Compound, Space group, Case, Theory, Linear-response Néel temperature T_N [K], lab value
iron(III) fluoride, "Pnma, orthorhombic", transition: Néel, "r2SCAN linear response, Monte Carlo", 496, FeF3 (R-3c): Néel temperature 364.8 K
Cu3Fe5S8, Pmc21, -, "r2SCAN linear response, Monte Carlo", 984, -
CsFeSnS3, "Fmmm, orthorhombic", -, "r2SCAN linear response, Monte Carlo", 552, -
BaLaFeO4, "I4mm, tetragonal", -, "r2SCAN linear response, Monte Carlo", 343, "BaLaFeO4 (K2NiF4 type, I4/mmm): Néel temperature 341 K"
CsFeO2, I-42d, -, "r2SCAN linear response, Monte Carlo", 1052, -
Cs2MnSnCl6, "Fm-3m, cubic", transition: Néel, "r2SCAN linear response, Monte Carlo", 8, -
BaNi2F6, "Fm-3m, cubic", transition: Néel, "r2SCAN linear response, Monte Carlo", 301, -
CsCoO2, "C2, monoclinic", -, "r2SCAN linear response, Monte Carlo", 475, CsCoO2 (Cmce): Néel temperature 423.7 K (by muon-spin relaxation)
CsZnFeTe3, "Pmm2, orthorhombic", -, "r2SCAN linear response, Monte Carlo", 457, -
Sr3Fe2O5, "Cmmm, orthorhombic", -, "r2SCAN linear response, Monte Carlo", 246, -
chalcopyrite AgFeSe2, -, transition: Néel, "PBE+U linear response, Monte Carlo", 652, -
K2WTcO6, R-3m, transition: Néel, "r2SCAN linear response, Monte Carlo", 495, -